First-principles data

Formula & Symmetry & System & Method & Remark & Result & experimental value \\
\hline
molybdenum selenide (MoSe$_{2}$) & - & 2D sheet, in the unit cell of MoS$_{2}$ & HSE06@PBE & - & calculated band gap 1.84 eV & - \\
scandium tantalum indium carbide (ScTaInC) & No. 156 & P3m1-type order, 33% pairs of dissimilar atoms & DFT-PBEsol & - & density 8.988 g/cm³; mean distance to the nearest neighbour 2.410 Å; lattice constant a 3.204 Å; lattice constant c 29.32 Å & - \\
AgCuMnO3 & Pnna & - & PBE+U & - & lattice constant a 5.759 Å; lattice constant b 5.594 Å; lattice constant c 9.009 Å & - \\
titanium zirconium oxide (TiZr$_{2}$O$_{6}$) & No. 139 & - & DFT-PBEsol & - & volume 10.3 Å³/atom & - \\
Cl1 N1 Zn2 & - & 2D sheet & LAK & doubtful & electron affinity 3.31 eV & - \\
manganese iron arsenide (Mn$_{3}$FeAs$_{4}$) & No. 6 & in the unit cell of Mn$_{3}$FeP$_{4}$ & DFT-PBE & - & mean distance to the nearest neighbour 2.259 Å; mean distance from the As site to its 8 nearest neighbours 2.405 Å & - \\
lead zirconium oxide (PbZrO$_{3}$) & No. 99 & - & DFT-PBEsol & - & volume 14.4 Å³/atom & PbZrO3 (Pbam): volume = 14.27 Å³/atom (100 K, diffraction) \\
Zr2Ta3N5 & R-3m & at 20 GPa & DFT-PBEsol & - & lattice constant a 3.086 Å; lattice constant c 37.66 Å; density 12.76 g/cm³; mean distance to the nearest neighbour 2.162 Å; mean distance from the Ta site to its 6 nearest neighbours 2.151 Å & - \\
TaV3C4 & P-6m2 & - & DFT (LDA) & - & volume 10.9 Å³/atom & - \\
hafnium zirconium niobium nitride (HfZrNbN$_{3}$) & No. 44 & in the unit cell of HfTiNbN$_{3}$ & DFT-PBEsol & - & density of states within about 0.2 eV of the Fermi level 0.306 states/eV per atom & - \\
InGa2Al2As5 & Cm & - & DFT-PBE & - & shortest distance from As to its first shell of neighbours 2.471 Å; longest distance from As to its first shell of neighbours 2.660 Å & - \\
pyrite-type ZnSe2 & Pa-3 & - & DFT-PBEsol & - & bulk modulus 70 GPa & - \\